First-principles data

crystal; symmetry; theory; remark; result; measured
LuMnO3; P63cm; PBE+D3; -; "unit-cell edge length a 6.004 angstrom; cell length c 11.440 angstrom"; a = 6.045, c = 11.394 Å
KEuGeS4; P21; r2SCAN; -; "unit-cell edge length a 6.665 angstrom; b 6.752 angstrom; cell length c 8.613 angstrom; beta 107.41 deg"; -
BiTeCl; P6_3mc; LDA; -; "unit-cell edge length a 4.202 angstrom; cell length c 12.100 angstrom"; a = 4.241 Å
CsGdZnTe3; Cmcm; LDA; -; "unit-cell edge length a 4.313 angstrom; b 16.338 angstrom; cell length c 11.436 angstrom"; a = 4.416, b = 16.715, c = 11.699 Å (153 K, X-ray diffraction, on the paper's own axes)
B2 RhAl; Pm-3m; HSE06; -; unit-cell edge length a 2.968 angstrom; a = 2.98 Å (CsCl type)
L12 Cu3Au; -; optB86b-vdW; -; unit-cell edge length a 3.751 angstrom; a = 3.76 Å (Cu3Au type (L1_2))
cubic perovskite RbMnF3; -; LDA; -; unit-cell edge length a 4.123 angstrom; a = 4.24 Å
monoclinic Fe4Al13; -; rVV10; -; "unit-cell edge length a 15.463 angstrom; b 8.036 angstrom; cell length c 12.440 angstrom; beta 107.72 deg"; a = 15.495, b = 8.084, c = 12.491 Å (monoclinic, powder XRD, on the paper's own axes)
alpha-La2S3; -; r²SCANh; -; "unit-cell edge length a 7.624 angstrom; b 4.158 angstrom; cell length c 15.918 angstrom"; a = 7.66, b = 4.22, c = 15.95 Å (diffraction, on the paper's own axes)
B2 HoRh; -; revTPSS; -; unit-cell edge length a 3.364 angstrom; a = 3.388 Å (diffraction)
KAsSe2; Cc; vdW-DF-cx; -; "unit-cell edge length a 7.744 angstrom; b 10.442 angstrom; cell length c 12.626 angstrom; beta 108.21 deg"; -
α-MoSi2; -; SCAN; -; "unit-cell edge length a 3.191 angstrom; cell length c 7.833 angstrom"; a = 3.208, c = 7.9 Å (C11b (MoSi2 type))
fcc Al; -; PBEsol; -; unit-cell edge length a 4.015 angstrom; a = 4.05 Å (fcc, 298 K, X-ray diffraction)
BaV6O11; P6_3/mmc; LAK; -; "unit-cell edge length a 5.860 angstrom; cell length c 13.400 angstrom"; -
Nd2Te3; Pnma; r2SCAN; -; "unit-cell edge length a 12.353 angstrom; b 4.438 angstrom; cell length c 12.070 angstrom"; a = 12.186, b = 4.387, c = 11.869 Å (153 K, diffraction, on the paper's own axes)
matlockite-type BiOI; -; HSE06+D3; -; "unit-cell edge length a 3.945 angstrom; cell length c 8.944 angstrom"; a = 3.984, c = 9.128 Å (tetragonal)
orthorhombic NiSi; Pnma; BLYP; -; "unit-cell edge length a 5.260 angstrom; b 3.404 angstrom; cell length c 5.775 angstrom"; a = 5.186, b = 3.331, c = 5.625 Å (powder X-ray diffraction, on the paper's own axes)
rock-salt AgF; Fm-3m; OFR2; -; unit-cell edge length a 4.885 angstrom; a = 4.92 Å (rocksalt, 298 K)
Ba2InSbSe5; Cmc21; r²SCANh; -; "unit-cell edge length a 4.313 angstrom; b 19.195 angstrom; cell length c 13.261 angstrom"; a = 4.305, b = 18.968, c = 13.034 Å (153 K, X-ray diffraction, on the paper's own axes)
C40 CrSi2; P6_222; SCAN; -; "unit-cell edge length a 4.368 angstrom; cell length c 6.288 angstrom"; a = 4.431, c = 6.371 Å (hexagonal)
Na2ZnGe2S6; Cc; HSE06; it relaxed far from the starting structure; "unit-cell edge length a 7.446 angstrom; b 12.496 angstrom; cell length c 11.704 angstrom; beta 102.89 deg"; -
Tl6SI4; P4/mnc; optB86b-vdW; -; "unit-cell edge length a 9.162 angstrom; cell length c 9.639 angstrom"; a = 9.176, c = 9.588 Å (293 K, diffraction)
helvite (Be3Mn4Si3O12S); -; r²SCAN0; -; unit-cell edge length a 8.252 angstrom; a = 8.294 Å (helvine)
Mn3O4; I4_1/amd; PBE+U; -; "unit-cell edge length a 5.850 angstrom; cell length c 9.697 angstrom"; a = 8.14 Å (α, hausmannite, tetragonal, large F-centred cell, approximate, X-ray diffraction)
SrMgF4; P2_1; AM05; -; "unit-cell edge length a 7.596 angstrom; b 16.930 angstrom; cell length c 7.823 angstrom; beta 104.84 deg"; -
mullite-type PbAlO(BO3); -; revPBE; -; "unit-cell edge length a 7.332 angstrom; b 5.868 angstrom; cell length c 8.134 angstrom"; a = 6.921, b = 5.713, c = 8.021 Å (diffraction, on the paper's own axes)
chalcopyrite CdSiAs2; I-42d; rVV10; -; "unit-cell edge length a 6.007 angstrom; cell length c 11.134 angstrom"; a = 5.884, c = 10.882 Å (chalcopyrite, 298 K)
PrB6; Pm-3m; r2SCAN; -; unit-cell edge length a 4.141 angstrom; a = 4.132 Å (cubic)
ilmenite FeTiO3; R-3; PBE; -; "unit-cell edge length a 5.081 angstrom; cell length c 14.077 angstrom"; a = 5.093, c = 14.055 Å (ilmenite, 298 K, X-ray diffraction)
AlCl3; C2/m; B3LYP; it relaxed far from the starting structure; "unit-cell edge length a 6.063 angstrom; b 10.500 angstrom; cell length c 9.986 angstrom; beta 100.38 deg"; a = 5.914, b = 10.234, c = 6.148 Å (diffraction structure refinement, on the paper's own axes)
B2 LaMg; Pm-3m; revPBE; -; unit-cell edge length a 4.004 angstrom; a = 3.97 Å (CsCl type)
GdPdBi; F-43m; optB88-vdW; -; unit-cell edge length a 6.767 angstrom; a = 6.691 Å (300 K, powder X-ray diffraction)